Computed values

DFT-r2SCAN run on Nb2Co4AlGa (P4/mmm, tetragonal), P4/mmm order with 100% unlike pairs finished: density of electronic states g(E) within roughly 0.4 eV on either side of the Fermi level = 0.256 states/eV per atom, spin polarisation in the vicinity of the Fermi level = 84.10 %, highest spin moment of any atom = 1.170 μ_B
DFT-r2SCAN run on Rh2AlInO8 (P-1, triclinic) finished: mass density = 6.175 g/cc, mean NN distance = 1.913 angstrom, a-axis lattice constant = 4.585 angstrom, b = 5.441 angstrom, c lattice constant = 5.500 angstrom, mean distance d_avg of the 6 nearest atoms from the Rh site = 1.950 angstrom
optB88-vdW run on Ti5SSe9 (P3m1), on the lattice of Hf5SSe9 (remark: doubtful: the gap is so narrow that the bands may be crossed or inverted) finished: calculated band gap = 0.03 eV
MACE-MPA-0 (machine-learned potential) run on corundum-type Mg4Ta2O9 (P-3c1, trigonal), at 12 GPa finished: volume per atom = 10.4 Å³ per atom; vs experiment: Mg4Ta2O9 (P-3c1) at ambient pressure: volume = 10.82 Å³/atom (diffraction)
r2SCAN+rVV10 run on SnZnSeTe (P63mc, hexagonal) finished: volume per atom = 29.8 Å³ per atom
DFT-r2SCAN run on CoPd2PtTe6 (R-3, rhombohedral) finished: volume per atom = 23.2 Å³ per atom
DFT-PBEsol run on NbRu5Ge4 (P4/mmm, tetragonal) finished: min. optical phonon freq. at Γ (imag. as negative) = 49.42 1/cm
DFT-PBEsol run on MnFe6Pd (Pmm2, orthorhombic) finished: magnetic moment = 2.08 Bohr magnetons per atom
DFT-PBEsol run on MnMo3Ga4 (P4/mmm, tetragonal) (remark: not the ground state) finished: incompressibility = 156 GPa
DFT-PBEsol run on CaSnSeO6 (P312, trigonal) finished: volume per atom = 12.7 Å³ per atom
DFT-PBEsol run on RuRh8 (I4/mmm), +1% biaxial strain in the (001) plane finished: density of electronic states g(E) within roughly 0.2 eV on either side of the Fermi level = 1.115 states/eV per atom, energy relative to the unstrained structure = 4.002 meV per atom, avg. in-plane stress (+ = tension) = 4.891 GPa
DFT-PBEsol run on MgAgP (P4/nmm, tetragonal) finished: modulus of rigidity (Hill average) = 36.00 GPa, VRH Young's modulus = 95.05 GPa, elastic modulus C11 = 138.6 GPa, elastic modulus C12 = 45.57 GPa, elastic modulus C13 = 71.74 GPa, elastic modulus C33 = 141.8 GPa